Formula & Symmetry & Case & Theory & Remark & Result & experiment \\
\hline
Hf2S2SeTe & Pm & - & r2SCAN+D3(BJ) & - & V/N 25.2 Å³ per atom & - \\
NbPSe & Immm & - & PET-MAD-S 1.6 (machine-learned potential) & - & formation energy from the elements -0.84 eV atom⁻¹ & - \\
VNbC$_{2}$(11-20) slab & P-6m2 & 8.8 Å thick film & r2SCAN & - & work function φ 3.64 eV & - \\
AlB2-type tantalum diboride & P6/mmm & - & PW91 & - & density of states within about 0.4 eV of the Fermi energy 0.329 states/eV per atom & - \\
CdI2-type magnesium iodide & P-3m1 & - & PBE+D3(BJ) & - & conduction-band effective mass 0.46 m_0 & - \\
Al4Sb3As & P-43m & - & PBE & - & directionally averaged hole effective mass (harmonic mean) 0.164 m_0; G$_{Hill}$ 30.93 GPa; Young's modulus (Voigt–Reuss–Hill average) 77.70 GPa; highest Gamma-point phonon wavenumber of the calculated cell 341.9 cm⁻¹; excess enthalpy over a mechanical mixture of F-43m AlSb and F-43m AlAs 23.88 meV atom⁻¹ & - \\
Ag6InSn & P4/mmm & neutral In vacancy, 32-atom cell, from the pure elements & RPBE & doubtful: it includes the strain energy of another functional's geometry & formation energy 0.70 eV & - \\
MgTe & F-43m & Sb substituting for Mg, 6.25% Sb & HSE06+D3(BJ) & - & calculated width of the largest electronic gap close to E$_{F}$ 1.800 eV; calculated E$_{gap}$ (HOMO-LUMO) 0.000 eV; net spin magnetisation per cell 1 μ_B; largest single-site spin moment (m$_{max}$) 0.277 μ_B & undoped MgTe (F-43m): band gap = 3.67 eV (2 K) \\
FeCoNi$_{2}$ & P4mm & - & PBEsol & - & net magnetic moment μ 1.34 μB/atom & - \\
BiSSb$_3$SeTe$_4$ & Cm & - & SevenNet-l3i5+D3(BJ) (machine-learned potential) & - & formation energy from the elements -0.24 eV atom⁻¹ & - \\
Ni$_{2}$AsBi(11-20) slab & P-6m2 & 3.8 Å thick film & PBE & doubtful: it includes the strain energy of another functional's geometry & surface energy γ 0.42 J m⁻² & - \\
ordered Sn$_{0.5}$Si$_{0.5}$C & P3m1 & - & PET-OMat-S (machine-learned potential) & without LO-TO splitting & maximum zone-center phonon frequency (no LO-TO splitting) 826 cm⁻¹ & - \\
ZrSnTe$_{4}$ & - & freestanding sheet & LDA & - & density of states within about 0.4 eV of the Fermi energy 0.429 states/eV per atom & - \\
Zr$_{2}$Ti$_{2}$NbN$_{5}$(100) slab & C2/m & 8.9 Å thick film & r2SCAN & - & density of states within about 0.2 eV of the Fermi energy 0.460 states/eV per atom & - \\
Al$_{3}$InGa$_{2}$As$_{6}$ & P1 & - & PBEsol & - & average distance between Al and its 4 nearest neighbours 2.465 Å & - \\
Ti$_{3}$CN$_{2}$(10-10) slab & P-3m1 & 7.9 Å thick film & PBE & - & density of states within about 0.2 eV of the Fermi energy 0.413 states/eV per atom & - \\